Q: What does DFT-r2SCAN give for a neutral In antisite on the Sb site (next to 3 Al and 1 In) in In2AlSb2As in P3m1, no. 156 (24-atom cell)?
A: The calculated gap between the highest occupied and lowest unoccupied levels is 0.000 eV.

Task: estimate the DFT-PBEsol result for 2H-SiC in P6_3mc, no. 186.
Answer: V/N 10.3 Å³/atom
As measured, it has a volume of 10.34 Å³/atom (diffraction).